compound; symmetry; case; method; remark; result; experimental value
scheelite-type NaTcO₄; I4₁/a; -; DFT (r2SCAN); -; volume 14 Å³ per atom; -
trigonal MgZn₂N₂; P-3m1; p-type conduction; HSE06 + SOC; -; "Seebeck coefficient at 300 K (doping 1e+18 per cm³) 576 μV/K; Seebeck coefficient at 300 K (doping 1e+19 per cm³) 378 μV/K; Seebeck coefficient at 300 K (doping 1e+20 per cm³) 192 μV/K; Seebeck coefficient at 300 K (doping 1e+21 per cm³) 62 μV/K"; -
trigonal GaAlN₂; P3m1; -; DFT (r2SCAN); -; "rms displacement at 298 K (Ga, c) 0.057 Å; rms displacement at 298 K (Ga, perpendicular to c) 0.056 Å; rms displacement at 298 K (Al, c) 0.058 Å; rms displacement at 298 K (Al, perpendicular to c) 0.056 Å; rms displacement at 298 K (N, c) 0.060 Å; rms displacement at 298 K (N, perpendicular to c) 0.060 Å"; -
Cu2HgGeTeS3; Cm; electrons; HSE06 + SOC; -; "highest power factor over relaxation time (with a coefficient of at least 100 microvolt per K, 300 K) 1.4 ×10¹⁰ W/(m K² s); highest power factor over relaxation time (with a coefficient of at least 100 microvolt per K, 600 K) 7.9 ×10¹⁰ W/(m K² s); highest power factor over relaxation time (with a coefficient of at least 100 microvolt per K, 900 K) 17 ×10¹⁰ W/(m K² s)"; -
rhombohedral GaTe; R3m; -; r²SCAN+rVV10 and r²SCAN; -; "largest shear thickness coupling k2 0.5 %; largest clamped film e31f 0.14 C/m²; largest harvesting figure 0.2 GPa"; -
orthorhombic Sr2Si; Pnma; -; DFT (r2SCAN); -; "rms displacement at 298 K (Sr, a) 0.129 Å; rms displacement at 298 K (Sr, b) 0.128 Å; rms displacement at 298 K (Sr, c) 0.121 Å; rms displacement at 298 K (Si, a) 0.123 Å; rms displacement at 298 K (Si, b) 0.115 Å; rms displacement at 298 K (Si, c) 0.114 Å"; -
AgGaSe2; P-4m2; -; r²SCAN+rVV10; -; volume 24 Å³ per atom; AgGaSe2 (I-42d): volume = 24.26 Å³/atom (diffraction)
tetragonal BaNb₄O₆; P4/mmm; absolute temperature 300 K; DFT (r2SCAN); "metallic, and in good metals electrons carry most of the heat; the lattice part leaves out scattering by electrons, so may be too high"; "electronic thermal conductivity by Wiedemann Franz at 300 K 29 W/(m K); lattice thermal conductivity 11 W/(m K); isotopically pure lattice thermal conductivity 11 W/(m K); lattice thermal conductivity in 100 nm grains 7.9 W/(m K); lattice thermal diffusivity 4.4 mm²/s; isochoric heat capacity 2.55 MJ/(m³ K); heat capacity weighted anharmonic linewidth percent of frequency 0.77"; -